Calculated properties

Compound, Symmetry, Case, Method, Remark, Result, lab value
Al6Se5S, Cm, -, PBE+D3(BJ), -, volume 24.1 Å³ per atom, -
NbWMo, No. 156, -, DFT-r2SCAN, -, lattice constant a 4.526 Å; lattice constant c 2.776 Å; density 12.56 g/cm³; mean distance to the nearest neighbour 2.764 Å; shortest distance from Mo to its first shell of neighbours 2.762 Å; longest distance from Mo to its first shell of neighbours 2.776 Å, -
Fe3Si, Fm-3m, -, DFT-PBEsol, -, lowest optical phonon at the zone centre (negative if imaginary) 262.4 cm⁻¹, -
La2ScAl3O9, No. 65, -, DFT-PBEsol, -, calculated band gap 2.18 eV, -
CdCl2, No. 166, +4.5% shear strain between [0001] and [1-100], DFT (LDA), -, energy relative to the unstrained cell 0.950 meV/atom; shear stress 0.267 GPa, -
SbAl3PAs3, No. 6, -, PET-OMAD-S (machine-learned potential), -, bulk modulus 53 GPa, -
Ti2Nb3N5, No. 12, +1% uniaxial strain along [100], DFT-r2SCAN, -, volume 10.3 Å³ per atom, -
ordered Cs0.5Rb0.5, No. 123, -1.2% biaxial strain in the (001) plane, DFT-PBE, doubtful, volume 101.0 Å³ per atom, -
AuNaTe4, P2/c, at 2 GPa, DFT-r2SCAN, -, volume 30.5 Å³ per atom, -
Ti2Mo2C3Si, No. 194, -, SevenNet-0 (machine-learned potential), without LO-TO splitting, highest zone-center phonon frequency 583 cm⁻¹, -
GeSb, No. 225, -, DFT-r2SCAN, -, mean Fermi velocity 14.96 10⁵ m/s, -
ordered RbBr0.5I0.5, No. 123, on the lattice of Cs2BrI, DFT-PBEsol, -, calculated smallest direct gap 3.679 eV, -
cubic ZrC, -, -, DFT-PBE, -, volume 13.1 Å³ per atom, "volume 12.98 Å³/atom (298 K, diffraction)"
NbWSi4, No. 65, -, DFT-r2SCAN, -, volume 14.0 Å³ per atom, -
ordered Cs0.5K0.5Br, No. 166, at 2 GPa, DFT-PBE, -, shear modulus (Hill average) 7.52 GPa; Young's modulus (Hill average) 20.12 GPa; elastic constant C11 29.97 GPa; elastic constant C12 12.55 GPa; elastic constant C13 18.70 GPa, -
SnSi2O6, No. 5, -, HSE06@PBE, -, calculated band gap 5.28 eV, -
NaLi2H3, P-3m1, +2% uniaxial strain along [11-20], DFT-HSE06, -, calculated smallest direct gap 4.837 eV, -
Ba2ZrTiO6, No. 123, "-2.4% biaxial strain in the (100) plane, other dimensions held", DFT-PBEsol, -, "energy relative to the unstrained cell 21.92 meV/atom; mean in-plane stress, positive in tension -11.21 GPa", -
BaSrTi2O6, No. 225, +1.2% biaxial strain in the (110) plane, DFT (LDA), -, density 5.711 g/cm³; mean distance to the nearest neighbour 2.118 Å; shortest distance from Ti to its first shell of neighbours 1.958 Å; longest distance from Ti to its first shell of neighbours 1.977 Å; strain normal to the (110) plane -0.735 %, -
H4SnN2F2, No. 12, +0.75% shear strain between [001] and [010], HSE06@PBE, -, calculated smallest direct gap 4.676 eV, -
TaHfWC3, I4mm, -, DFT-PBE, -, "resistivity times mean free path, ρλ (along c) 17.85 10⁻¹⁶ Ω m²", -
cubic SrSnO3, No. 221, at 8 GPa, GW (G0W0@PBE), -, calculated band gap 3.75 eV, "SrSnO3 (orthorhombic, Pnma) at ambient pressure: optical gap 3.88 eV (powder, UV-Vis reflectance)"
Ga3AlO6, Cm, +1% uniaxial strain along [001], GFN1-xTB (tight binding), -, volume 11.1 Å³ per atom, -
La2YAlO6, No. 123, -, HSE06@PBE, -, calculated smallest direct gap 3.776 eV, -
LiBO2, P21/c, at 2 GPa, DFT-PBEsol, -, static dielectric constant 5.5, -
GeC2O6, C222, -, DFT-r2SCAN, -, mean electron effective mass 0.69 electron masses, -
Nb3Mo3PtAl, No. 25, "-3% uniaxial strain along [100], other dimensions held", PW91, -, calculated band gap 0.00 eV, -
Co2Cu2InTl, No. 187, -, WC, -, density of states at the Fermi level 0.648 states/eV per atom; spin polarisation near the Fermi level -34.22 %; largest spin moment on one atom 1.291 μB, -
ordered Sn0.375Ge0.375Si0.25, No. 156, at 6 GPa, PET-OMat-S (machine-learned potential), -, volume 24.7 Å³ per atom, -
KMnPdF5, No. 74, -, PBE+U, -, largest spin moment on one atom 4.640 μB, -
ordered AlP0.5As0.5, No. 160, -1% uniaxial strain along [1-100], GFN1-xTB (tight binding), -, volume 21.4 Å³ per atom, -
Ba3ZrTi2O9, No. 25, -, DFT-r2SCAN, -, volume 13.7 Å³ per atom, -